DFT results

LaCo2Ge2 in I4/mmm by PBEsol+DMFT at 600 K with a fixed double counting → magnetic-ion contribution to the states at the poorer edge of the DMFT gap (0 if there is no gap or a wide band sets it) 0.00 %
TiVGaN in P63mc, (10-11)-oriented surface by r2SCAN → surface energy per unit area 1.9 J/m2
CaRh5As3 in Cmcm by r2SCAN → incompressibility 156 GPa
K3AsSe3 in P213 by HSE06 → calculated min. direct gap 3.00 eV
matlockite-type BaBrF in P4/nmm by r2SCAN → total magnetic moment per atom 0.0 μ_B/atom
orthorhombic SiP2 in Pbam by r2SCAN+rVV10 → modulus of rigidity (G) 19 GPa, elastic modulus 45 GPa
BaAl4Se7 in Pc by HSE06 → total magnetic moment per atom 0.0 μ_B/atom
LaFeSi in P4/nmm by r2SCAN → V/N 21 Å³/atom
Zr2ReIn in P4/mmm by r2SCAN → V/N 20 Å³/atom
K3Cu3As2 in R-3m, (0001) surface by r2SCAN+rVV10 → E_vac − E_VBM 2.3 eV
ZnBe2Te3 in Cc by r2SCAN → theoretical density 5.27 g/cm^3, E_hull (compound itself excluded from the hull) 10 meV atom⁻¹, cohesive energy per atom 3.14 eV atom⁻¹
Fe15GaGe4 in R-3m by r2SCAN → weight gain in the first step of sulfur uptake 2.7 %
B2 ZrRu in Pm-3m by r2SCAN → V/N 17 Å³/atom [observed: volume 17.21 Å³/atom (diffraction)]
Y2OsGa3 in Cm by r2SCAN → incompressibility 92 GPa
Fe11Ti5O24 in P1 by r2SCAN+U → V/N 10 Å³/atom
LiFe2Rh3O8 in R3m, (11-20)-oriented surface by r2SCAN+U → E_vac − E_VBM 5.3 eV